Computed values

delafossite LaCuO2 (space group R-3m) (+2% uniaxial strain along [11-20]) was studied in SCAN0, where its theoretical band gap equals 4.74 eV. Zr3C2 (space group P-3m1) (+1.5% biaxial strain in the (11-20) plane) was studied in PET-MAD-S 1.6 (machine-learned potential), where its energy relative to the unstrained cell equals 5.721 meV/atom and its mean in-plane stress, positive in tension equals 3.733 GPa. Within r2SCAN meta-GGA, Ba<sub>2</sub>Mg<sub>2</sub>P<sub>2</sub>O (space group I4/mmm) is found to have a theoretical smallest direct gap of 0.794 eV. Ta4V2C3 (space group P3m1) (on the lattice of Ta4Nb2C3) was studied in GGA-PBEsol, where its density of states within about 0.2 eV of the Fermi level equals 0.367 states/eV per atom. NbAs (space group R3m) was studied in r2SCAN meta-GGA, where its volume equals 17.8 Å³/atom. Measurements on NbAs (I41md) find a volume of 17.39 Å³/atom (diffraction). VTiCN (space group P2/m) was studied in GGA-PBEsol, where its density of states within about 0.2 eV of the Fermi level equals 0.416 states/eV per atom, its shear modulus (Hill average) equals 222.2 GPa, its Young's modulus (Hill average) equals 538.2 GPa, its Poisson's ratio (Hill average) equals 0.211, its longitudinal speed of sound in a polycrystal equals 10.29 km/s and its transverse speed of sound in a polycrystal equals 6.226 km/s. AuGe (space group P63/mmc) was studied in AM05, where its volume equals 19.3 Å³/atom. AlB<sub>3</sub>N<sub>4</sub> (space group P-43m) (-1.5% uniaxial strain along [110]) was studied in HSE06 hybrid DFT, where its theoretical band gap equals 4.82 eV. Zn<sub>2</sub>SiO<sub>4</sub>-III (+0.5% biaxial strain in the (010) plane) was studied in r2SCAN meta-GGA, where its volume equals 12.4 Å³/atom. When unstrained Zn2SiO4 (R-3) is measured, the volume is 12.42 Å³/atom (diffraction). Within SevenNet-0 (machine-learned potential), AuNiSb<sub>2</sub> (space group P-3m1) is found to have a bulk modulus of 89 GPa. WRuPtPd (space group Pmmm) was studied in SCAN (remark: doubtful: it includes the strain energy of another functional's geometry), where its formation energy equals -0.08 eV/atom. CsAgAsCl6 (space group C2) (+1% uniaxial strain along [001], other dimensions held) was studied in r2SCAN meta-GGA (remark: without LO-TO splitting), where its highest zone-center phonon equals 301 cm-1. Within PBE0, Zn<sub>2</sub>GeO<sub>4</sub> (space group Cmmm) (on the lattice of Zn2SnO4) is found to have a theoretical smallest direct gap of 3.017 eV. When unstrained Zn2GeO4 (R-3) is measured, the band gap is 4.4 eV (powder, diffuse reflectance). InAlN2 (space group P3m1) (+0.8% uniaxial strain along [1-100]) was studied in DD-r²SCANH, where its theoretical smallest direct gap equals 2.391 eV. Experimentally, Al0.5In0.5N (alloy, wurtzite, P63mc) has an optical gap of 2.56 eV (film, sputtered on sapphire, degenerate n-type 10^20-10^21 cm-3, Burstein-Moss shifted). SrHgIn<sub>2</sub>Ge (space group I4mm) (-2.4% biaxial strain in the (110) plane, other dimensions held) was studied in DFT-LDA, where its density of states within about 0.2 eV of the Fermi level equals 0.298 states/eV per atom. Within DFT-LDA, TiTe<sub>2</sub> (space group R3m) is found to have a density of states within about 0.2 eV of the Fermi level of 0.646 states/eV per atom and a mean Fermi velocity of 2.762 10⁵ m/s. Within HSE06 hybrid DFT, BeZn<sub>3</sub>Hg<sub>2</sub>S<sub>5</sub>Se (space group Cm) is found to have a density of 5.506 g/cm³, a mean distance to the nearest neighbour of 2.320 Å, a lattice constant a of 17.14 Å, a lattice constant b of 3.887 Å, a lattice constant c of 7.894 Å and a β of the conventional cell of 104.1 °. Within PET-OMat-S (machine-learned potential), La2Cu2Sn (space group Immm) is found to have a formation energy of -0.44 eV/atom. Sr<sub>2</sub>Mg<sub>2</sub>PdPtSi<sub>4</sub> (space group C222) (+1.5% biaxial strain in the (100) plane) was studied in r2SCAN meta-GGA, where its longest distance from Mg to its first shell of neighbours equals 2.638 Å and its strain normal to the (100) plane equals -0.998 %. AuSn2 (space group Pnnm) (+3% biaxial strain in the (010) plane) was studied in HSE06 hybrid DFT (remark: without LO-TO splitting), where its highest zone-center phonon equals 155 cm-1. Within GGA-PBEsol, Hf<sub>2</sub>AlN<sub>3</sub> (space group Immm) (on the lattice of Hf2ZrN3) is found to have a lowest optical phonon at the zone centre (negative if imaginary) of 68.71 cm⁻¹. KNaOsO4 (space group I-4) was studied in r2SCAN meta-GGA, where its electron effective mass equals 2.80 m_e. Within SevenNet-l3i5+D3(BJ) (machine-learned potential), Cs<sub>2</sub>AgTlF<sub>6</sub> (space group Fm-3m) is found to have a formation energy of -2.20 eV/atom. CuScS<sub>2</sub> (space group I-42d) was studied in GGA-PBEsol, where its theoretical smallest direct gap equals 1.322 eV. When CuScS2 (P3m1) is measured, the smallest direct gap is 2.3 eV (optical absorption). Within r2SCAN meta-GGA, Al2SiSe (space group I-42d) is found to have a formation energy of -0.37 eV/atom. Within DFT-LDA, Ba<sub>2</sub>CaSe<sub>3</sub> (space group P-3m1) is found to have a formation energy of -2.04 eV/atom. SnPtS2Se2 (space group P-3m1) (-1% biaxial strain in the (0001) plane) was studied in rev-vdW-DF2 (remark: without LO-TO splitting), where its highest zone-center phonon equals 320 cm-1. Co2P2SeS (space group P21) was studied in GGA-PBEsol, where its theoretical band gap equals 0.91 eV. Within HSE06 hybrid DFT, Ca<sub>2</sub>Ag (space group I4/mcm) is found to have an elastic constant C33 of 44.57 GPa, an elastic constant C44 of 12.09 GPa, a Poisson's ratio (Hill average) of 0.284, a longitudinal speed of sound in a polycrystal of 3.764 km/s, a transverse speed of sound in a polycrystal of 2.066 km/s and an elastic Debye temperature of 215.6 K. Within r2SCAN meta-GGA, Hf<sub>4</sub>PtRh (space group P4/mmm) is found to have a resistivity at 300 K of 25.3 μΩ cm. Within DFT-LDA, ZnAlPSe (space group R3m) (remark: doubtful: it includes the strain energy of another functional's geometry) is found to have a formation energy of -0.63 eV/atom. Within GGA-PBEsol, LiMgAgTe<sub>2</sub> (space group I-4m2) (remark: doubtful) is found to have a mean electronic relative permittivity of 8.652 and a long-wavelength refractive index (mean over directions) of 2.941.